Computed values

Crystal; Space group; Case; Method; Remark; Highest zone-center phonon frequency [cm-1]; experiment
B2 nickel monoaluminide; -; under biaxial strain of +0.75% in the (001) plane; EAM (force field); without LO-TO splitting; 322; -
SiGeO4; Cmmm; -; LDA; without LO-TO splitting; 893; -
Al2Cu; P-3m1; under uniaxial strain of +0.5% in the [1-100] direction; PET-MAD-S 1.6 (machine-learned potential); without LO-TO splitting; 350; -
L10 PtPd; P4/mmm; (001) in-plane biaxial strain of +1.5%, no out-of-plane cell relaxation; PBE; without LO-TO splitting; 186; -
LiIrZn2; Fm-3m; -; MACE-MPA-0 (machine-learned potential); without LO-TO splitting; 343; -
gamma-cuprous bromide; -; -; PET-MAD-S 1.6 (machine-learned potential); without LO-TO splitting; 137; highest zone-centre phonon 138 cm⁻¹ (single crystal, 80 K, Raman)
TaNb2C3; Immm; under biaxial strain of -2% in the (001) plane; PET-OMAD-S (machine-learned potential); without LO-TO splitting; 643; -
zirconium mononitride (ZrN); P6_3/mmc; -; WC; without LO-TO splitting; 641; -
palladinite (palladium monoxide); -; -; PBEsol; without LO-TO splitting; 592; highest zone-centre phonon 651 cm⁻¹ (B1g, highest of Raman-active modes only, Raman scattering)
WSnSe4; P-6m2; -; rev-vdW-DF2; without LO-TO splitting; 272; -
CoCu2Al; Immm; -; PET-OMat-S (machine-learned potential); without LO-TO splitting; 334; -
CdMnSe2; R3m; -; PBE; "not the ground state; without LO-TO splitting"; 205; -
SnTiSi2O8; I-4m2; -; SevenNet-l3i5 (machine-learned potential); without LO-TO splitting; 1006; -
BaAg4PSb; R3m; -; PET-MAD-S 1.6 (machine-learned potential); without LO-TO splitting; 221; -
alpha-quartz SiO2; P3221; +2% biaxial strain in the (0001) plane, other dimensions held; non-SCC DFTB (tight binding); without LO-TO splitting; 1188; unstrained SiO2 (P3221): highest zone-centre phonon 1157 cm⁻¹ (1.5 K, infrared reflectivity fit)
Sn2AuIn; Fm-3m; -; PET-OMat-S (machine-learned potential); without LO-TO splitting; 91; -
rutile TiO2; P42/mnm; -; PBE; without LO-TO splitting; 769; highest zone-centre phonon 826 cm⁻¹ (rutile, single crystal, B2g mode)
HfZr2SiO8; Pmm2; -; SevenNet-l3i5 (machine-learned potential); without LO-TO splitting; 740; -
Mg2AsI; R3m; in the Mg2AsBr lattice; vdW-DF; without LO-TO splitting; 348; -
In2AlAs2Sb; P3m1; at 1 GPa; PET-MAD-S 1.6 (machine-learned potential); without LO-TO splitting; 327; -
NaCl-type lanthanum monoxide; -; -; PBE; without LO-TO splitting; 325; -
2H-copper indium oxide; -; -; revPBE+D3(BJ); without LO-TO splitting; 696; CuInO2 (3-layer polytype, R-3m): highest zone-centre phonon 678 cm⁻¹ (powder, Raman)
Al2SeS; -; nanosheet; PET-OMAD-S (machine-learned potential); without LO-TO splitting; 469; -
NaCl-type hafnium monocarbide; -; -; LDA; without LO-TO splitting; 471; -